Calculated properties

formula & space group & functional & volume [A^3/atom] & experimental value \\
\hline
SrSnF$_{4}$ & P4/nmm, no. 129 & r2SCAN+rVV10 & 17.6 & - \\
FePSe & P21212 & DFT-r2SCAN & 14.5 & - \\
LiPt$_{2}$Zn & Fm-3m, no. 225 & DFT-r2SCAN & 13.3 & - \\
NaPdH & Cmcm & DFT-r2SCAN & 13.7 & - \\
ScGe & Cmcm, no. 63 & DFT-r2SCAN & 19.1 & - \\
2H-BaNiO3 & P63/mmc & r2SCAN+rVV10 & 13.0 & volume = 13.20 Å³/atom (diffraction) \\
LiB2CN & Pbcm & r2SCAN+rVV10 & 8.5 & - \\
ScZnSi & P6$_{3}$/mmc, no. 194 & DFT-PBE & 16.7 & - \\
BiSbTe & P3m1, no. 156 & r2SCAN+rVV10 & 33.4 & - \\
ScAlB$_{4}$ & Pbam, no. 55 & DFT-r2SCAN & 9.3 & - \\
Rb3Li2Zn2Te7 & C2/m & r2SCAN+rVV10 & 31.9 & - \\
CdSiP$_{2}$ & Pna2$_{1}$, no. 33 & r2SCAN+rVV10 & 21.1 & - \\